Ag2HfS3 (Cmce): calculated and measured properties

### Volume
| source | value | notes |
|---|---|---|
| DFT-r2SCAN | 20.33 Å³/atom | calculated |
| experiment | 20.21 Å³/atom | diffraction |